Simulation summary

At the r²SCAN level, HfTiCu (space group I4mm) (uniaxial strain ε = -3% along [100]) shows a density of states N(E) averaged over approximately EF ± 0.2 eV of 0.465 states/eV per atom, a mean Fermi velocity ⟨vF⟩ of 3.781 10⁵ m/s, a strain energy Es of 7.117 meV atom⁻¹ and a uniaxial stress (tension positive) of -4.806 GPa.

According to MACE-MPA-0 (machine-learned potential), ordered Sn0.75Ge0.25Te (space group Pm-3m) has a heat of formation of -0.2 eV/atom.

At the PET-OMAD-S (machine-learned potential) level, Mo3In (space group Pm-3n) shows a bulk modulus B of 225 GPa.

At the revTPSS level, SrCa3S4 (space group P4/mmm) shows a mh* (harmonic average over directions) of 0.510 m0.

At the HSE level, ScZrCu2 (space group P4mm) shows a density of states N(E) averaged over approximately EF ± 0.2 eV of 0.740 states/eV per atom, a mean Fermi velocity ⟨vF⟩ of 3.308 10⁵ m/s, a Voigt–Reuss–Hill shear modulus of 41.76 GPa, a modulus of elasticity (Hill average) of 109.5 GPa, a c11 of 142.7 GPa and a c12 of 65.78 GPa.

At the PET-OMat-S (machine-learned potential) level, ScNbMoGa (space group P4mm) (+1% (110) biaxial strain, out-of-plane dimension fixed) (remark: without LO-TO splitting) shows a highest-frequency Γ mode without LO–TO splitting of 245 1/cm.

At the r²SCAN level, coesite (silicon(IV) oxide) (space group C2/c) (remark: without LO-TO splitting) shows a highest-frequency Γ mode without LO–TO splitting of 1226 1/cm. Measurements on SiO2 (rutile (stishovite), P42/mnm) find a highest zone-centre phonon of 967 cm⁻¹ (Raman scattering).

At the r²SCAN level, digallium trisulfide (Ga2S3) (space group Imm2) ((001) biaxial strain, ε = -0.5%) shows a cell volume per atom of 22 Å3/atom. When unstrained Ga2S3 (Cc) is measured, the volume is 21.34 Å³/atom (294 K, diffraction).

According to GGA-PBEsol, Cs2PdTe2 (space group Immm) has a calculated VBM–CBM gap of 0.7 eV.

According to SevenNet-0 (machine-learned potential), Zn2C (space group P63/mmc) has a heat of formation of 0.8 eV/atom.

According to r²SCAN+SOC, Hf2TiC3 (space group I4/mmm) has a cell volume per atom of 12 Å3/atom.

At the r²SCAN+rVV10 level, Fe3CoNi2Zn2N2 (space group Fmmm) shows a heat of formation of -0.1 eV/atom.

According to r²SCAN0, Ba2Mg2As2O (space group I4/mmm) has a cell volume per atom of 23 Å3/atom.

At the r²SCAN+D3(BJ)-ATM level, ordered In0.8Ga0.2P (space group I-4) (remark: doubtful) shows an orientationally averaged electronic relative permittivity εr,∞ of 9.597 and a n∞ (orientational average) of 3.098.

At the r²SCAN level, K2Al2P2S (space group C2/m) shows an average K-site bond length (2 nearest neighbors) of 3.115 Å.

At the DFT-LDA level, delta-Pd2Al3 (space group P-3m1) (pressure: 4.5 GPa) shows a density of states N(E) averaged over approximately EF ± 0.2 eV of 0.221 states/eV per atom.

At the r²SCAN level, Al3GaInN5 (space group Imm2) shows a crystal density of 5.902 g/cm^3, a mean nearest-neighbour (NN) spacing of 2.039 Å, a lattice parameter a of 2.964 Å, a b lattice parameter of 4.262 Å, a unit-cell parameter c of 14.95 Å and an average Al-site bond length (6 nearest neighbors) of 2.094 Å.

According to GGA-PBEsol, Ga3Al4Sb7 (space group I-4m2) has a polycrystalline shear wave velocity of 2.500 km/s and a θD from elastic constants of 269.6 K.

At the HSE level, LuMoN3 (space group Cmcm) shows a calculated VBM–CBM gap of 1.5 eV.

At the DFT-LDA level, In3B2P4Sb (space group R3m) (remark: doubtful: it includes the strain energy of another functional's geometry) shows a heat of formation of 0.1 eV/atom.

At the r²SCAN level, RbCdIrI2Br2Cl2 (space group P1) shows an electron effective mass of 1.46 m0.

At the PBEsol+SOC level, Cu6SiO8 (space group F-43m) shows a calculated VBM–CBM gap of 0.0 eV.

According to Stillinger-Weber (force field), Cd4Zn3S6Se (space group R3m) ((0001) biaxial strain, ε = +0.5%) has a strain energy Es of 0.523 meV atom⁻¹ and a half-trace of the in-plane stress tensor (compression negative) of 0.725 GPa.

At the r²SCAN level, NbW2Pd3 (space group P4/mmm) shows a cell volume per atom of 15 Å3/atom.